Simulation summary

BLYP predicts that a neutral Ta-site vacancy in Cu$_2$RhTa (space group #119) (simulation box of 36 atoms) has a density of states within about 0.4 eV of the Fermi level of 0.473 states/eV per atom.

hybrid DFT (HSE06) predicts that the (10-10) surface of Ti2GaN (space group P63/mmc) (12.9 Å film) has a calculated band gap of 0.00 eV.

r2SCAN+D3(BJ) gives ReMo$_4$S$_9$Te (space group #8) a magnetic moment of 0.04 μB per atom.

SevenNet-l3i5 (machine-learned potential) gives CuAg$_2$SbTe$_4$ (space group #121) (remark: without LO-TO splitting) a highest zone-center phonon of 166 cm⁻¹.

r2SCAN+rVV10 gives Fe$_2$NbTe$_3$ (space group #11) a density of states within about 0.4 eV of the Fermi level of 0.347 states/eV per atom, a spin polarisation near the Fermi level of -44.46 % and a largest spin moment on one atom of 2.846 μB.

OFR2 predicts that O substituting for N (site 6 of 8) in Zn3Al2Si3N8 (space group Pm) (1 in 16) has a density of states within about 0.4 eV of the Fermi level of 0.193 states/eV per atom.

hybrid DFT (HSE06) predicts that a Ga-on-Zn substitution (next to 4 Ru and 8 Zn) in Zn$_5$Ag$_2$Ru (space group #12) (1 of 20 replaced) (remark: doubtful: the average over energy may be far from the value at the Fermi level itself, and can even change the other way) has a density of states within about 0.4 eV of the Fermi level of 0.290 states/eV per atom.

hybrid DFT (HSE06) gives a Mg-on-Ni substitution in B20 NiSi (1 of 16 replaced) a density of states within about 0.4 eV of the Fermi level of 0.285 states/eV per atom.

DFT (r2SCAN) gives a neutral Mn antisite on the Sb site in inverse Heusler CoMn$_2$Sb (simulation box of 32 atoms) (remark: doubtful: the cell may not be fully relaxed) a mean outward shift of the defect site's first shell of neighbours of -0.091 Å and a largest shift of a host atom of 0.127 Å.

hybrid DFT (HSE06) predicts that a (001) slab of ReTl$_2$Cl$_2$Br$_4$ (space group #12) (11.8 Å thick film) (remark: not the ground state) has a mean distance to the nearest neighbour of 2.627 Å, a distance between the film's outermost nuclei of 9.055 Å and a shortest distance between two atoms of 2.344 Å.

rev-vdW-DF2 predicts that a (10$\bar{1}$0) slab of Al$_6$Cu$_3$Sr$_2$ (space group #189) (6.7 Å thick film) has a work function of 3.45 eV.

DFT (r2SCAN) predicts that a (110) slab of PuK$_2$Cl$_6$ (space group #12) (11.7 Å thick film) (remark: doubtful: the cells may be in different spin or electronic states, so their differences needn't come from the stated change) has a largest spin moment on one atom of 4.332 μB.

DFT-PBEsol predicts that a (100) slab of PbFCl-type BaFI (11.5 Å thick film) has an ionization energy of 5.15 eV.

M08-SO predicts that Br substituting for Cl (4-fold site) in RbAuCl4 (space group C2/c) (1 in 24) has a calculated widest gap near the Fermi level of 5.947 eV and a calculated gap between filled and empty levels of 5.947 eV. In experiments on undoped RbAuCl4 (layered ABX4 type, monoclinic, C2/c), the optical gap is 2.37 eV (powder absorption spectroscopy).

DFT (r2SCAN) predicts that a (001) slab of Nb$_5$Se$_4$ (space group #87) (3.4 Å thick film) has a work function of 3.92 eV.

HSEsol gives a (100) slab of MnMgRbCl$_6$ (space group #5) (9.8 Å thick film) an electron affinity of 6.16 eV.

PET-OMat-S (machine-learned potential) gives a neutral Ti-site vacancy (next to 1 Al, 1 Nb, 8 Ru and 4 Ti) in AlRu$_6$Nb$_2$Ti$_3$ (space group #25) (relative to the pure elements, supercell of 24 atoms) a formation energy of 3.23 eV.

DFT (r2SCAN) predicts that Ir$_2$Nb$_2$Ca (space group #139) has a lattice constant a of 4.458 Å and a lattice constant c of 10.36 Å.

DFT-PBEsol gives Ga$_6$CuPd$_5$ (space group #65) a density of states within about 0.4 eV of the Fermi level of 0.304 states/eV per atom.

v2-sregTM gives a (100) slab of ordered Hf$_2$Ge$_{0.5}$Si$_{0.5}$ (space group #97) (9.8 Å thick film) a density of states within about 0.2 eV of the Fermi level of 0.696 states/eV per atom.

HISS+SOC gives BiScS$_3$ (space group #11) a calculated band gap of 1.78 eV.

DFT (r2SCAN) gives In$_3$ZnSr$_4$ (space group #123) a lattice constant a of 3.989 Å, a lattice constant c of 16.35 Å, a density of 4.853 g/cm³, a mean distance to the nearest neighbour of 3.464 Å and a shortest distance between two atoms of 3.407 Å.

DFT (r2SCAN) gives the (10-10) surface of ZrPdSi (space group P-62m) (17.1 Å film) a density of states within about 0.2 eV of the Fermi level of 0.492 states/eV per atom.

r2SCAN+SOC predicts that a neutral Nb vacancy (site 2 of 2) in Nb4GaC2 (space group R-3m) (28-atom cell) has a density of states within about 0.4 eV of the Fermi level of 0.406 states/eV per atom.